Computed values

tetragonal NaRhGeO4 [P4122] / the RPA on the volume (on PBEsol's orbitals) / V0 (RPA): 11.34 Å³ per atom
tetragonal Cs2PbSnTe4 [I-42m] / the RPA on the volume (on PBEsol's orbitals) / V0 (RPA): 40.82 Å³ per atom
orthorhombic FrCsPdBr4 [Pmmm] / the RPA on the volume (on PBEsol's orbitals) / V0 (RPA): 41.89 Å³ per atom
RbKCl2 [R-3m] / the RPA on the volume (on PBEsol's orbitals) / V0 (RPA): 32.72 Å³ per atom
Na3LiCl4 [Pm-3m] / the RPA on the volume (on PBEsol's orbitals) / V0 (RPA): 20.75 Å³ per atom
cubic Cs2TeAt6 [Fm-3m] / the RPA on the volume (on PBEsol's orbitals) / V0 (RPA): 47.00 Å³ per atom
rhombohedral NH4IO3 [R3m] / the RPA on the volume (on PBE's orbitals) / V0 (RPA): 10.68 Å³ per atom
tetragonal KLi2Br3 [P-4m2] / the RPA on the volume (on PBEsol's orbitals) / V0 (RPA): 26.43 Å³ per atom
NaNO2 [Imm2] / the RPA on the volume (on PBEsol's orbitals) / V0 (RPA): 13.07 Å³ per atom [expt.: volume 13.92 Å³/atom (diffraction)]
rhombohedral Fr5I3BrCl [R3m] / the RPA on the volume (on PBEsol's orbitals) / V0 (RPA): 45.23 Å³ per atom
orthorhombic Ba4InNbO8 [Cmmm] / the RPA on the volume (on PBEsol's orbitals) / V0 (RPA): 16.51 Å³ per atom
Ra2BiI [R-3m] / the RPA on the volume (on PBEsol's orbitals) / V0 (RPA): 49.51 Å³ per atom
monoclinic SrBr2 [C2/m] / the RPA on the volume (on PBEsol's orbitals) / V0 (RPA): 35.45 Å³ per atom [expt.: SrBr2 (P4/n): volume 32.08 Å³/atom (diffraction)]
tetragonal Li2MgTiO4 [P4122] / the RPA on the volume (on PBEsol's orbitals) / V0 (RPA): 8.92 Å³ per atom
orthorhombic Tl4BrCl3 [Pmmm] / the RPA on the volume (on PBEsol's orbitals) / V0 (RPA): 28.57 Å³ per atom
rhombohedral RbYO2 [R-3m] / the RPA on the volume (on PBEsol's orbitals) / V0 (RPA): 16.90 Å³ per atom
cubic K4I3Br [Pm-3m] / the RPA on the volume (on PBEsol's orbitals) / V0 (RPA): 41.59 Å³ per atom
Ruddlesden–Popper Li2SrNb2O7 [I4/mmm] / the RPA on the volume (on PBEsol's orbitals) / V0 (RPA): 11.74 Å³ per atom [expt.: volume 11.76 Å³/atom (diffraction)]
rhombohedral KLi6AsSe2 [R-3m] / the RPA on the volume (on PBEsol's orbitals) / V0 (RPA): 18.02 Å³ per atom
CsIn5Te8 [I-4m2] / the RPA on the volume (on PBEsol's orbitals) / V0 (RPA): 37.77 Å³ per atom
trigonal CaMg2N2 [P-3m1] / the RPA on the volume (on PBEsol's orbitals) / V0 (RPA): 13.22 Å³ per atom
triclinic Li3Ga(BO3)2 [P-1] / the RPA on the volume (on PBEsol's orbitals) / V0 (RPA): 9.76 Å³ per atom [expt.: volume 9.46 Å³/atom (diffraction)]
triclinic Rb2Li2SiO4 [P-1] / the RPA on the volume (on PBEsol's orbitals) / V0 (RPA): 14.18 Å³ per atom
CaLu2O4 [R-3m] / the RPA on the volume (on PBEsol's orbitals) / V0 (RPA): 13.44 Å³ per atom [expt.: CaLu2O4 (Pnma): volume 13.29 Å³/atom (diffraction)]
rhombohedral Ca2SeI2 [R-3m] / the RPA on the volume (on PBE's orbitals) / V0 (RPA): 34.29 Å³ per atom